When a 2D form of Bi<sub>2</sub>GeTe<sub>4</sub> (No. 166) (1-layer) is calculated with r²SCAN+rVV10, the reciprocal of the direction-averaged inverse hole effective mass is 0.684 m₀.
We ran RPBE on the (110) face of Au<sub>4</sub>Cr (No. 87) (d<sub>slab</sub> = 13.9 Å) and found that its density of states within about 0.2 eV of the Fermi energy is 0.391 states/eV per atom, its near-E<sub>F</sub> spin polarization is 27.93 % and its largest atomic spin magnetic moment is 3.852 μ_B.
In the lab, bulk CdTe (F-43m) shows a band gap of 1.44 eV. When the (110) face of CdTe (d<sub>slab</sub> = 7.0 Å) is calculated with PBEsol, the calculated smallest direct gap is 1.515 eV.
We ran PBEsol on AlAsGa<sub>3</sub>P<sub>3</sub> (No. 160) and found that its length of lattice vector a is 3.888 Å, its unit-cell parameter c is 38.11 Å, its D<sub>calc</sub> is 4.035 g/cm³, its mean nearest-neighbour distance is 2.367 Å and its min. internuclear distance is 2.355 Å.
We ran MACE-MPA-0 (machine-learned potential) on GeNi<sub>2</sub>SiTi<sub>2</sub> (No. 31) and found that its volume per atom is 13.7 Å³ per atom.
Experimentally, CeO2 (Fm-3m) has an ionisation energy of 7.7 eV (film, (111) face, photoelectron spectroscopy). When the (111) surface of ceria (CeO2) (Fm-3m) (12.5 Å film) is calculated with HSE06, the ionization potential (IP) is 7.24 eV.
We ran PBEsol on the (11-20) face of Mg<sub>3</sub>SSe<sub>2</sub> (No. 156) (d<sub>slab</sub> = 4.1 Å) and found that its calculated band gap E<sub>g</sub> is 2.79 eV.
When a 2D form of HfPtS<sub>4</sub> (No. 10) (1-layer) is calculated with PBE+D3(BJ) (remark: doubtful: the cell's symmetry or starting geometry may have kept it from a lower structure), the reciprocal of the direction-averaged inverse hole effective mass is 0.677 m₀.